DFT results

We ran PBE on FePt2In (P4/mmm) and found that its heat of formation is -0.24 eV/atom.
When KLaWO4 (No. 107) is calculated with PBE, the heat of formation is -2.32 eV/atom.
We ran PBE on CoAgSn2 (No. 164) and found that its heat of formation is 0.14 eV/atom.
When zinc-blende SnC (F-43m) is calculated with PET-MAD-S 1.6 (machine-learned potential), the heat of formation is 0.73 eV/atom.
We ran PBE on Au2In (No. 194) and found that its heat of formation is -0.10 eV/atom.
We ran SevenNet-l3i5 (machine-learned potential) on AuCo2Sn (No. 187) and found that its heat of formation is 0.28 eV/atom.
When Fe3PtB4 (No. 44) is calculated with MACE-MPA-0 (machine-learned potential) (remark: doubtful: it relaxed to a cell whose proportions differ from the given one's by over 8%), the heat of formation is -0.17 eV/atom.
We ran PBEsol on InBN2 (P3m1) and found that its heat of formation is 0.07 eV/atom.
When AuAl (phase not stated) is measured, the formation enthalpy is -77.4 kJ/mol, or -0.401 eV/atom (assumed ordered). When AuAl (No. 221) is calculated with PET-OMAD-S (machine-learned potential), the heat of formation is -0.28 eV/atom.
When CuO (tenorite, C2/c) is measured, the formation enthalpy is -37.6 kcal/mol, or -0.815 eV/atom (298 K). We ran MACE-MPA-0 (machine-learned potential) on CuO (P4/nmm) (remark: doubtful: it includes the strain energy of another functional's geometry) and found that its heat of formation is -0.54 eV/atom.
We ran PBE on ordered Ga0.4Al0.6P0.4As0.6 (No. 160) and found that its heat of formation is -0.46 eV/atom.
When FePt3B4 (Pm) is calculated with PET-OMat-S (machine-learned potential), the heat of formation is 0.00 eV/atom.
When NdCr4C4 (No. 137) is calculated with PBE, the heat of formation is 0.20 eV/atom.
When Hg2Ge2N3Cl3 (No. 146) is calculated with PET-OMAD-S (machine-learned potential), the heat of formation is 0.00 eV/atom.
When BiSbSe3 (No. 62) is calculated with PBE (remark: doubtful: it includes the strain energy of another functional's geometry), the heat of formation is -0.29 eV/atom.
We ran r2SCAN+D3(BJ) on NbWMo2S8 (No. 25) and found that its heat of formation is -1.10 eV/atom.
In experiments on VN (Fm-3m), the formation enthalpy is -218 kJ/mol (face centred cubic). We ran rSCAN on rock-salt vanadium(III) nitride and found that its heat of formation is -1.19 eV/atom.
We ran r2SCAN+D4 on RbLiFBr (No. 160) and found that its heat of formation is -2.30 eV/atom.
We ran PBE on ordered In1.5Al0.5PN (No. 8) and found that its heat of formation is -0.05 eV/atom.
When NiZn (No. 166) is calculated with MACE-MPA-0 (machine-learned potential), the heat of formation is -0.14 eV/atom.
We ran MACE-MPA-0 (machine-learned potential) on BaWSb2 (No. 139) and found that its heat of formation is -0.12 eV/atom.
When Ta3SbO10 (No. 6) is calculated with MACE-MPA-0 (machine-learned potential), the heat of formation is -2.54 eV/atom.
We ran RPBE on Ge2SbGaTe5 (No. 156) (remark: doubtful: it includes the strain energy of another functional's geometry) and found that its heat of formation is -0.10 eV/atom.
When PbCaZr2O6 (I-42m) is calculated with MACE-MPA-0 (machine-learned potential), the heat of formation is -2.96 eV/atom.
Experiment gives HfSiO4 (I41/amd) a formation enthalpy of -2050 kJ/mol (powder, 298 K, drop solution calorimetry). When hafnium(IV) silicate (HfSiO4) (No. 216) is calculated with PBEsol, the heat of formation is -3.12 eV/atom.
When ordered Hf0.5Zr0.5S1.5Se0.5 (No. 156) is calculated with PBE+D3(BJ), the heat of formation is -1.60 eV/atom.
We ran PBEsol on LiSr2InSb2 (No. 31) (remark: doubtful: it includes the strain energy of another functional's geometry) and found that its heat of formation is -0.73 eV/atom.
We ran PET-MAD-S 1.6 (machine-learned potential) on LaAlSi (No. 109) and found that its heat of formation is -0.73 eV/atom.
We ran PBEsol on WSnSe2Te2 (No. 156) (remark: doubtful: it includes the strain energy of another functional's geometry) and found that its heat of formation is -0.09 eV/atom.
When Cu3Mg2CdP4 (P-42m) is calculated with PBEsol, the heat of formation is -0.10 eV/atom.
When ReB2 (Pmmn) is calculated with RPBE, the heat of formation is -0.38 eV/atom.
Measurements on HfSi (Pnma) find a formation enthalpy of -0.737 eV/atom (298 K, listed as formation energy). When HfSi (Cmmm) is calculated with PET-OMat-S (machine-learned potential), the heat of formation is -0.45 eV/atom.